DFT-PBEsol predicts that a (10-10)-oriented hexagonal Mg3Y3PtPd2 surface (P-62m, no. 189) (12.6 Å film) has a work function Φ of 3.17 eV.
DFT (LDA) predicts that a (110)-oriented cubic MgZrPtAg surface (F-43m, no. 216) (4.6 Å film) has a work function Φ of 4.06 eV.
rev-vdW-DF2 gives a (100)-oriented tetragonal SrAuZnSi2 surface (I-4m2, no. 119) (6.4 Å film) a work function Φ of 4.06 eV.
DFT (LDA) predicts that a (100)-oriented tetragonal LaRuGe surface (P4/nmm, no. 129) (17.2 Å film) has a work function Φ of 3.46 eV.
DFT-PBEsol gives the (100) surface of AuTlS2 (P4/mbm) (14.8 Å film) a work function Φ of 5.01 eV.
DFT-HSE06 predicts that a (001)-oriented orthorhombic TiNb2Ru6Al3 surface (Immm, no. 71) (19.4 Å film) has a work function Φ of 4.54 eV.
vdW-DF predicts that the (11-20) surface of Sr2LaTe3 (P-3m1) (9.2 Å film) has a work function Φ of 2.59 eV.
GAM gives the (10-10) surface of La2PtAs2 (P63/mmc) (11.3 Å film) a work function Φ of 3.04 eV.
DFT-r2SCAN predicts that a (10-10)-oriented trigonal Fe2Co3Ga surface (P-3m1, no. 164) (10.3 Å film) has a work function Φ of 4.37 eV.
DFT-PBEsol predicts that the (110) surface of Y5PtZn4 (P4/mmm) (7.5 Å film) has a work function Φ of 3.56 eV.
DFT-r2SCAN predicts that a (100)-oriented monoclinic Fe2Pd3Ni surface (C2/m, no. 12) (15.8 Å film) has a work function Φ of 4.20 eV.
DFT-r2SCAN predicts that Sb substituting for Sn (site 2 of 2) in a sheet of HfSn2PtSe8 (1 in 6) has a work function Φ of 5.54 eV.
r2SCAN+SOC gives a (10-10)-oriented trigonal Y3PTe2 surface (P-3m1, no. 164) (14.3 Å film) a work function Φ of 3.43 eV.
r2SCAN+SOC gives the (110) surface of Y2PtAg (P4/mmm) (9.9 Å film) a work function Φ of 3.19 eV.
DFT-HSE06 gives the (11-20) surface of Ti4GaGeN2 (P-6m2) (4.5 Å film) a work function Φ of 3.40 eV.
DFT-r2SCAN predicts that a (100)-oriented tetragonal LaCu2GaGe surface (P4/nmm, no. 129) (8.4 Å film) has a work function Φ of 3.99 eV.
DFT-r2SCAN predicts that the (110) surface of La2AgCu (P4/mmm) (7.9 Å film) has a work function Φ of 2.95 eV.
DFT-r2SCAN gives a (110)-oriented cubic HfCrFeAl surface (F-43m, no. 216) (8.6 Å film) (remark: doubtful) a work function Φ of 4.37 eV.
GAM predicts that the (001) surface of Ti5WRu6 (Immm) (12.9 Å film) has a work function Φ of 4.27 eV.
DFT-HSE06 gives a (100)-oriented tetragonal Pd4Au3Al surface (I4/mmm, no. 139) (10.2 Å film) a work function Φ of 5.03 eV.
rMS-RPBEl predicts that the (110) surface of Rh7In3 (C2/m) (7.7 Å film) has a work function Φ of 4.44 eV.
v2-sregTM predicts that a (101)-oriented tetragonal Zr5Ag surface (P4/mmm, no. 123) (9.2 Å film) has a work function Φ of 3.50 eV.
DFT-PBEsol predicts that a (100) thin film of LaPtAuSi2 (about 11 Å thick (on the ordered crystal's own axes), with Pd for the outermost Au) has a work function Φ of 4.00 eV.
WC predicts that a (010) thin film of ScHfAu4 (about 9 Å thick ({100} on the underlying tetragonal axes), with Pt for the outermost Au) has a work function Φ of 3.85 eV.
DFT-HSE06 gives the (110) surface of V5RhPt4 (P4/mmm) (3.8 Å film) a work function Φ of 4.70 eV.
DFT-r2SCAN gives a (11-20)-oriented trigonal Pd2In3 surface (P-3m1, no. 164) (9.1 Å film) a work function Φ of 4.40 eV.
DFT-PBEsol gives a (010)-oriented pyrite palladium diselenide surface (12.0 Å film) a work function Φ of 4.83 eV. In the lab, PdSe2 (puckered pentagonal layered, Pbca) shows a work function of 4.88 eV (film, 20 layers, Kelvin probe force microscopy).
r2SCAN+rVV10 predicts that a (110)-oriented orthorhombic SrNiIn4 surface (Cmcm, no. 63) (4.3 Å film) has a work function Φ of 3.69 eV.
DFT-PBEsol gives a (10-10)-oriented trigonal PtCu2 surface (P-3m1, no. 164) (9.2 Å film) a work function Φ of 5.08 eV.
DFT (LDA) gives an isolated sheet of monoclinic Hf3Ta2S2Se8 (Cm, no. 8) (1 layer) a work function Φ of 5.46 eV.
BEEF-vdW predicts that a (100)-oriented orthorhombic LaFeSi2 surface (Cmcm, no. 63) (10.3 Å film) has a work function Φ of 3.91 eV.
WC gives a (10-10)-oriented hexagonal Mg3Y3CuGe2 surface (P-62m, no. 189) (12.4 Å film) a work function Φ of 2.57 eV.